| formula | space group | system | experiment | method | remark | theoretical Eg [eV] |
|---|---|---|---|---|---|---|
| D022 Pt3V | I4/mmm | (100)-plane biaxial strain: +1% | - | HSE | - | 0.00 |
| Cs2CaTeS | Ima2 | - | - | HSE | - | 2.97 |
| 4H-SiC | - | (0001)-plane biaxial strain: -3.6% | unstrained SiC (4H polytype, P63mc): band gap 3.26 eV | SCAN+rVV10 | doubtful: the cell isn't fully relaxed | 2.24 |
| orthorhombic ordered Hg0.4Zn0.6S0.4Te0.6 | Imm2 | - | - | HSE | - | 0.70 |
| monoclinic cesium sodium potassium iodide CsNaK4I6 | C2/m | - | - | mTASK | - | 7.72 |
| tetragonal Cu2AuSiS4 | I-42m | - | - | HSEsol+SOC | - | 0.00 |
| CuPt-ordered In0.5Al0.5P | R3m | under uniaxial strain of +2% in the [0001] direction | In0.5Al0.5P (zincblende random alloy, F-43m): smallest direct gap 2.6 eV (film, low-temperature optical absorption) | HSE | - | 1.95 |
| tetragonal intermetallic AuPt2Zn | P4/mmm | - | - | r²SCAN | - | 0.00 |
| trigonal ordered Cs1.5Li0.5Mo0.5W0.5O4 | P3m1 | - | - | DD-RSH-CAM | - | 8.54 |
| GaAlBAs3 | P3m1 | at 2.5 GPa | - | r2SCAN0 | - | 1.99 |
| tetragonal TlNa2PSe4 | I-42m | - | - | HSE12s | - | 2.77 |
| GaAlO2 | R-3m | - | - | rev-vdW-DF2 | - | 0.00 |